## CaGe2Ir2 (I4/mmm)
optB88-vdW results
mean atomic volume: 19 A^3/atom

## Heusler YCu2In (Fm-3m)
HSE06 results
mean atomic volume: 18 A^3/atom
observed: volume = 17.98 Å³/atom (diffraction)

## HfZrNbN2 (R3m)
PET-OMAD-S (machine-learned potential) results
mean atomic volume: 13 A^3/atom

## Mo2Ru3Ir2Rh (Amm2)
HSE06 results
mean atomic volume: 14 A^3/atom

## LaYRu2Co2B4 (C222), uniaxial strain ε = +1.5% along [100]
HSE06 results
mean atomic volume: 14 A^3/atom

## ordered Hf0.5Zr0.5SnSe4 (I-4m2)
PBEsol results
mean atomic volume: 27 A^3/atom

## Sn2GeSi (P-4m2), at 4 GPa
PBEsol results
mean atomic volume: 26 A^3/atom

## ordered In0.5Ga0.5As0.25P0.5Sb0.25 (P2), under 1.5 GPa pressure
SevenNet-l3i5 (machine-learned potential) results
mean atomic volume: 26 A^3/atom

## Al3NPAs (P3m1), uniaxial strain ε = +2% along [1-100]
PET-OMAD-S (machine-learned potential) results
mean atomic volume: 18 A^3/atom

## TaNb2Ge6 (C222)
r²SCAN results
mean atomic volume: 16 A^3/atom

## Sc4Se3STe2 (C2), +2% biaxial strain in the (010) plane
r²SCAN results
mean atomic volume: 27 A^3/atom

## ordered K0.5Na0.5ZnAs (P-3m1)
PBEsol results
mean atomic volume: 23 A^3/atom

## rock-salt calcium oxide (Fm-3m), under biaxial strain of -1% in the (111) plane
AM05 results
mean atomic volume: 13 A^3/atom
observed: unstrained CaO (Fm-3m): volume = 13.92 Å³/atom (300 K, diffraction)

## Al3BN2P2 (P-4m2), at 4 GPa
PBEsol results
mean atomic volume: 13 A^3/atom

## NaAgPtF6 (P312)
PBEsol results
mean atomic volume: 15 A^3/atom

## TiWPtAl3 (Amm2), uniaxial strain ε = -1% along [010]
HISS results
mean atomic volume: 15 A^3/atom

## SrMnCoP2 (I-4m2)
r²SCAN results
mean atomic volume: 17 A^3/atom

## CaZnGa (P63/mmc)
PBEsol results
mean atomic volume: 21 A^3/atom

## Li2SiS3 (Cmc2_1), under 2 GPa pressure
r2SCAN+D3(BJ) results
mean atomic volume: 18 A^3/atom

## ordered Ga0.5Al0.5N (P-4m2), under 7.5 GPa pressure
r²SCAN results
mean atomic volume: 11 A^3/atom

## MgTaCo2 (P4/mmm)
PET-OMat-S (machine-learned potential) results
mean atomic volume: 14 A^3/atom

## Zr2As (I4/mmm)
r²SCAN results
mean atomic volume: 20 A^3/atom

## RhCu (I4_1/amd)
PBEsol results
mean atomic volume: 13 A^3/atom

## zinc-blende ZnSe (F-43m), +4.5% uniaxial strain along [110]
r²SCAN results
mean atomic volume: 23 A^3/atom
observed: unstrained ZnSe (F-43m): volume = 22.76 Å³/atom (diffraction)